1. TaSiO4 (C2/m): HSE06 hybrid DFT calculated energy band gap 1.17 eV
2. monoclinic Y$_2$WO$_6$: r2SCANh calculated energy band gap 4.65 eV
3. AlGe (No. 61): HSE06 hybrid DFT calculated energy band gap 0.32 eV
4. CaAl$_2$O$_4$ (No. 11): GW (G0W0 from r2SCAN) calculated energy band gap 7.75 eV
5. Pb$_{10}$Hf$_3$Sn$_7$O$_{30}$ (No. 146): HSE06 hybrid DFT calculated energy band gap 3.90 eV
6. BeThO$_3$ (No. 221): r2SCANh calculated energy band gap 4.01 eV
7. chalcopyrite BeGeP$_2$: HSE06 hybrid DFT calculated energy band gap 1.61 eV
8. InGaSe$_3$ (No. 9): HSE06 hybrid DFT calculated energy band gap 1.79 eV
9. ZnGa2GeN4 (I-4): DD-RSH-CAM with spin-orbit coupling calculated energy band gap 3.29 eV [expt.: ZnGa2GeN4 (alloy, P63mc): band gap = 3.02 eV]
10. indium beta-alumina (InAl$_{11}$O$_{17}$): HSE06 hybrid DFT calculated energy band gap 4.74 eV
11. PaUTi (No. 12): r2SCAN meta-GGA calculated energy band gap 0.00 eV
12. SiTeS (No. 14): r2SCAN+rVV10 calculated energy band gap 2.15 eV